| Formula | Symmetry | experiment | Method | Remark | Mean atomic volume [Å³/atom] |
|---|---|---|---|---|---|
| B2 PtAl | Pm-3m | - | EAM (force field) | - | 15.4 |
| monoclinic LuNbO4 | P2/c | - | PBEsol | - | 11.7 |
| monoclinic Pd4Ag2Au | C2 | - | PBEsol | - | 15.4 |
| Cs2KInCl6 | Fm-3m | - | PBEsol | - | 32.3 |
| orthorhombic Co5NiAl6 | Immm | - | PET-OMat-S (machine-learned potential) | - | 11.7 |
| monoclinic Ga2Te5 | C2/m | - | rVV10 | - | 33.0 |
| orthorhombic Cu2GeS3 | Imm2 | - | PET-OMat-S (machine-learned potential) | - | 18.8 |
| monoclinic Zr4AsSeS4 | Cm | - | PBEsol | - | 21.0 |
| Cs2InCrCl6 | Fm-3m | - | HSE06 | not the ground state | 31.4 |
| trigonal ordered Hf0.75Ti0.25ZrO | P3m1 | - | r2SCAN | - | 15.3 |
| rhombohedral ordered Sc0.4In0.6N | R3m | - | PET-OMAD-S (machine-learned potential) | - | 15.0 |
| AgAl | Pm-3m | AgAl (R-3m): volume 17.18 Å³/atom (diffraction) | r2SCAN+rVV10 | - | 16.2 |